Simulation summary

| compound | space group | case | measured | method | remark | formation energy [eV per atom] |
|---|---|---|---|---|---|---|
| PbHgS2 | R3m | - | - | PET-MAD-S 1.6 (machine-learned potential) | - | -0.35 |
| In<sub>4</sub>Al<sub>2</sub>N<sub>3</sub>As<sub>3</sub> | P3m1 | - | - | PBEsol | - | -0.03 |
| Ga<sub>7</sub>P<sub>4</sub>Sb<sub>3</sub> | Cm | Cm order with 33% unlike pairs | - | PBE | - | -0.25 |
| Li<sub>2</sub>LaNdO<sub>4</sub> | I-4m2 | - | - | MACE-MPA-0 (machine-learned potential) | - | -2.85 |
| In2NSb | P3m1 | - | - | optB88-vdW | - | 0.20 |
| HfTa<sub>3</sub>Si<sub>2</sub>Ge<sub>2</sub> | Pm | - | - | PBE | - | -0.32 |
| NbSTe | R3m | - | - | MACE-MPA-0 (machine-learned potential) | doubtful: it includes the strain energy of another functional's geometry | -0.70 |
| disodium peroxide | P-62m | - | formation enthalpy = -510.9 kJ/mol for Na2O2 (298 K) | RPBE | doubtful: it includes the strain energy of another functional's geometry | -0.93 |
| 4H-gallium monoselenide | - | - | GaSe (phase not stated): formation enthalpy = -38 kcal/mol (298 K) | r²SCAN+rVV10 | - | -0.68 |
| Ba<sub>2</sub>PbHfO<sub>6</sub> | P4/mmm | - | - | MACE-MPA-0 (machine-learned potential) | - | -2.67 |
| Au4CuAgSn6 | P3m1 | - | - | PET-OMat-S (machine-learned potential) | - | -0.14 |
| MnGe4Se2Te3 | I4mm | - | - | LDA | - | -0.07 |
| Ga2ScB3N6 | P3m1 | - | - | PBE | - | -0.50 |
| InLi<sub>3</sub>O<sub>2</sub> | Cmme | - | - | PBE | - | -1.31 |
| ZnSiSb<sub>2</sub> | P4/mmm | - | - | PBE | - | 0.42 |
| ZnCu<sub>2</sub> | I4/mmm | - | - | PET-OMat-S (machine-learned potential) | - | -0.06 |
| B2 IrGa | - | - | formation enthalpy = -86.6 kJ/mol (give or take 0.019, by direct synthesis calorimetry) | SevenNet-0 (machine-learned potential) | - | -0.41 |
| ZnTa2O6 | P42/mnm | - | - | LDA | doubtful: it includes the strain energy of another functional's geometry | -2.89 |
| CsPbI<sub>2</sub>Br | Pmmm | started as Pmmm | - | PBEsol | - | -1.22 |
| PtIr<sub>3</sub>Ge<sub>2</sub>Si<sub>2</sub> | Amm2 | - | - | PBE | - | -0.32 |
| ordered Cd<sub>0.8</sub>Hg<sub>0.2</sub>S | P3m1 | - | - | PBEsol | - | -0.53 |
| YZn2 | Fd-3m | - | YZn2 (Imma): formation enthalpy = -143.8 kJ/mol (powder, 298 K, zinc vapour pressure by dew point) | PBEsol | - | -0.36 |
| ordered InP<sub>0.25</sub>As<sub>0.5</sub>Sb<sub>0.25</sub> | P3m1 | P3m1 order with 30% unlike pairs | - | PBEsol | - | -0.13 |
| Cu<sub>2</sub>Co<sub>3</sub>Ni<sub>3</sub> | P-4m2 | - | - | SevenNet-l3i5 (machine-learned potential) | - | 0.05 |